DFT results

Crystal; Space group; Case; Functional; Remark; Result; measured
TaNbP2; Imm2; -; GGA-PBE; -; "ρ_calc 8.730 g/cm3; average nearest-neighbor distance 2.543 Å; lattice constant a 3.323 Å; b-axis length 6.678 Å; c-axis lattice parameter 5.757 Å; mean distance between the phosphorus site and the 6 closest atoms 2.543 Å"; -
AgPdCuBi; P3m1, #156; -; GGA-PBEsol; -; "ρ_calc 10.99 g/cm3; average nearest-neighbor distance 2.695 Å; lattice constant a 3.238 Å; c-axis lattice parameter 8.104 Å; mean distance between the palladium site and the 12 closest atoms 3.014 Å"; -
AlBAs2; P3m1, #156; -; rVV10; -; "ρ_calc 4.301 g/cm3; average nearest-neighbor distance 2.248 Å; lattice constant a 3.602 Å; mean distance between the arsenic site and the 3 closest atoms 2.278 Å"; -
low-temperature orthorhombic La2NiO4; -; -; GGA-PBE; not the ground state; "ρ_calc 6.925 g/cm3; average nearest-neighbor distance 2.170 Å; lattice constant a 5.406 Å; b-axis length 12.71 Å; c-axis lattice parameter 5.593 Å; mean distance between the nickel site and the 4 closest atoms 1.951 Å"; "a = 5.432, b = 12.488, c = 5.528 Å (diffraction, on the paper's own axes); La2NiO4 (Fmmm): density 7.02 g/cm³ (powder, 298 K, from literature cell parameters, X-ray density)"
CaZrAs2; R-3m, #166; -; GGA-PBE; -; "ρ_calc 5.039 g/cm3; average nearest-neighbor distance 2.808 Å; lattice constant a 3.961 Å; c-axis lattice parameter 20.46 Å; mean distance between the arsenic site and the 6 closest atoms 2.855 Å"; -
HZO; I-4m2, #119; -; GGA-PBE; -; "ρ_calc 6.407 g/cm3; average nearest-neighbor distance 2.077 Å; lattice constant a 4.020 Å; c-axis lattice parameter 10.71 Å; mean distance between the zirconium site and the 6 closest atoms 2.112 Å"; -
FeCuIr4Se8; F-43m, #216; +0.5% [001] uniaxial strain; GGA-PBE; not the ground state; "ρ_calc 8.821 g/cm3; average nearest-neighbor distance 2.467 Å; d_min(Se–first shell) 2.446 Å; maximum first-shell Se–neighbour separation r_max 2.526 Å; mean lateral strain ε_lat -0.154 %"; -
germanium dioxide; C222_1, #20; -; GGA-PBEsol; -; "ρ_calc 3.548 g/cm3; average nearest-neighbor distance 1.739 Å; lattice constant a 5.034 Å; b-axis length 9.021 Å; c-axis lattice parameter 8.625 Å; mean distance between the germanium site and the 4 closest atoms 1.747 Å"; GeO2 (phase not stated): density 4.228 g/cm³ (298 K)
WRe3Te8; Imm2, #44; -; rev-vdW-DF2; -; "ρ_calc 9.541 g/cm3; average nearest-neighbor distance 2.696 Å; lattice constant a 3.456 Å; b-axis length 27.64 Å; c-axis lattice parameter 6.426 Å; mean distance between the rhenium site and the 6 closest atoms 2.706 Å"; -
CuScAsCl; R3m, #160; -; PBE+D3(BJ); -; "ρ_calc 4.106 g/cm3; average nearest-neighbor distance 2.457 Å; lattice constant a 3.838 Å; c-axis lattice parameter 20.82 Å; mean distance between the scandium site and the 4 closest atoms 2.577 Å"; -
Ga2AlN3; P6_3mc, #186; -; GGA-PBEsol; -; "ρ_calc 5.203 g/cm3; average nearest-neighbor distance 1.920 Å; lattice constant a 3.160 Å; c-axis lattice parameter 15.39 Å"; -
Zr5CrN6; Pmmm, #47; -; GGA-PBEsol; -; "ρ_calc 7.223 g/cm3; average nearest-neighbor distance 2.218 Å; lattice constant a 3.174 Å; b-axis length 4.521 Å; c-axis lattice parameter 9.487 Å; mean distance between the chromium site and the 6 closest atoms 2.191 Å"; -
Ga3AlP2N2; P3m1, #156; -; GGA-PBEsol; -; "ρ_calc 4.358 g/cm3; average nearest-neighbor distance 2.083 Å; lattice constant a 3.508 Å; c-axis lattice parameter 11.66 Å; mean distance between the nitrogen site and the 4 closest atoms 2.059 Å"; -
YNbSe2Te2; P-6m2, #187; -; PBE+D3(BJ); -; "ρ_calc 6.472 g/cm3; average nearest-neighbor distance 2.830 Å; lattice constant a 3.564 Å; c-axis lattice parameter 13.88 Å; mean distance between the yttrium site and the 6 closest atoms 3.037 Å"; -
BaSiN2; P3m1, #156; -; PBE+D3(BJ); -; "ρ_calc 5.123 g/cm3; average nearest-neighbor distance 1.926 Å; lattice constant a 3.302 Å; c-axis lattice parameter 6.639 Å; mean distance between the barium site and the 3 closest atoms 2.399 Å"; -
Ca2ScNbO6; Pmm2, #25; -; GGA-PBEsol; -; "ρ_calc 3.985 g/cm3; average nearest-neighbor distance 2.004 Å; lattice constant a 3.941 Å; b-axis length 7.907 Å; c-axis lattice parameter 4.199 Å; mean distance between the scandium site and the 5 closest atoms 2.030 Å"; -
HfZrSi2O8; Immm, #71; -; r²SCAN; -; "ρ_calc 6.163 g/cm3; average nearest-neighbor distance 1.846 Å; lattice constant a 5.918 Å; b-axis length 6.331 Å; c-axis lattice parameter 6.528 Å; mean distance between the zirconium site and the 6 closest atoms 2.071 Å"; -
RhCo3; Pm-3m, #221; -; GGA-PBE; -; "ρ_calc 9.693 g/cm3; average nearest-neighbor distance 2.568 Å; lattice constant a 3.632 Å; minimum nearest-neighbour distance for Rh 2.568 Å"; -
ZrTaSi2; P4/mmm, #123; -; r²SCAN; -; "ρ_calc 7.520 g/cm3; average nearest-neighbor distance 2.617 Å; lattice constant a 3.722 Å; c-axis lattice parameter 5.235 Å; mean distance between the silicon site and the 6 closest atoms 2.627 Å"; -
Hf5CB4; R-3m, #166; -; GGA-PBEsol; -; "ρ_calc 11.72 g/cm3; average nearest-neighbor distance 2.359 Å; lattice constant a 3.345 Å; c-axis lattice parameter 41.57 Å; mean distance between the boron site and the 6 closest atoms 2.392 Å"; -
CuAu-type InGaP2; -; -; GGA-PBE; -; "ρ_calc 4.347 g/cm3; average nearest-neighbor distance 2.449 Å; lattice constant a 4.041 Å; c-axis lattice parameter 5.765 Å; mean distance between the phosphorus site and the 4 closest atoms 2.484 Å"; -
BeZn3Se4; P3m1; -; GGA-PBEsol; -; "ρ_calc 5.136 g/cm3; average nearest-neighbor distance 2.359 Å; lattice constant a 3.891 Å; c-axis lattice parameter 12.85 Å; mean distance between the selenium site and the 4 closest atoms 2.393 Å"; -
A15 niobium-tin; Pm-3n, #223; -; GGA-PBEsol; -; "ρ_calc 9.094 g/cm3; average nearest-neighbor distance 2.705 Å; lattice constant a 5.255 Å; mean distance between the tin site and the 12 closest atoms 2.938 Å"; density 8.95 g/cm³ (Cr3Si type), a = 5.292 Å (β-W type, sintered at 1000 C)
CoCu2; Fm-3m, #225; -; GGA-PBEsol; -; "ρ_calc 7.757 g/cm3; average nearest-neighbor distance 2.347 Å; lattice constant a 5.421 Å; mean distance between the copper site and the 4 closest atoms 2.347 Å"; -